We ran LDA on monoclinic Zr2Cd2P3Cl3 [C2/m, No. 12] (uniaxial strain ε = +3% along [001]) and found that its calculated direct gap Eg,dir is 0.636 eV.

We ran B3LYP on hexagonal TiSiO4 [P-6m2, No. 187] (uniaxial strain ∥ [11-20]: +1%, transverse dimensions constant) and found that its calculated direct gap Eg,dir is 5.654 eV.

We ran rSCAN on orthorhombic GeS [Pnma] (+3% biaxial strain in the (100) plane, other dimensions held) and found that its calculated direct gap Eg,dir is 1.766 eV. When unstrained GeS (Pnma) is measured, the smallest direct gap is 1.6 eV (single crystal, room-temperature absorption).

When tetragonal ordered RbIn0.5Ga0.5Se2 [I-42m, No. 121] is calculated with PBEsol, the calculated direct gap Eg,dir is 1.925 eV.

We ran r2SCAN on rhombohedral GaSc2YN4 [R3m, No. 160] and found that its calculated direct gap Eg,dir is 1.901 eV.

We ran HSE06@PBE on tetragonal LaLiO2 [P4/mmm, No. 123] and found that its calculated direct gap Eg,dir is 2.601 eV.

When ScOH [Fddd] (on the lattice of InOH) is calculated with HSE06, the calculated direct gap Eg,dir is 3.420 eV.

We ran PBE+D3(BJ) on trigonal PtTiS2Se2 [P3m1, No. 156] (fixed SnPtS2Se2 cell) (remark: doubtful: the gap is so narrow that the bands may be crossed or inverted) and found that its calculated direct gap Eg,dir is 0.049 eV.